DFT results

r2SCAN+D4 predicts that orthorhombic BaYb2CuO5 (Pnma, orthorhombic) has a calculated lowest direct bandgap of 0.46 eV.

Measurements on MnPS3 (C2/m) find a band gap of 2.94 eV (layered MPS3 structure, 5 K, optical). HISS predicts that monoclinic MnPS3 (C2/m, monoclinic) (r2SCAN+rVV10 optimized structure) has a calculated lowest direct bandgap of 3.59 eV.

r2SCANh gives omeiite (OsAs2) (Pnnm, orthorhombic) (at the r2SCAN geometry) a calculated lowest direct bandgap of 1.57 eV.

As measured, CrBr3 (R-3) has an optical gap of 1.48 eV (1.6 K, photoluminescence). HSE06+D3 gives CrBr3 (R-3) (remark: D3 may have made this false) a calculated lowest direct bandgap of 3.16 eV.

RPBE predicts that orthorhombic SbSeI (Pnma, orthorhombic) (remark: it relaxed far from the starting structure) has a calculated lowest direct bandgap of 1.72 eV.

As measured, Li2CO3 (C2/c) has an optical gap of 7.5 eV (roughly, between 7.1 and 7.6 eV by the onset's assumed shape, at 295 K, by reflection electron energy loss spectroscopy). PBE0 predicts that monoclinic Li2CO3 has a calculated lowest direct bandgap of 8.21 eV.

As measured, Zn2In2S5 (R3m) has a band gap of 2.62 eV (IIIa, 300 K, direct, E perpendicular to c, reflection). HLE17 predicts that rhombohedral Zn2In2S5 (R3m, rhombohedral) (r2SCAN+rVV10 optimized structure) has a calculated lowest direct bandgap of 0.28 eV.

Experiment gives BiSBr (Pnma) a smallest direct gap of 2.25 eV (nanostructure, optical absorption). DD-RSH-CAM with spin-orbit coupling gives demicheleite-(Br) (BiSBr) (Pnma, orthorhombic) (r2SCAN+rVV10 optimized structure) a calculated lowest direct bandgap of 2.40 eV.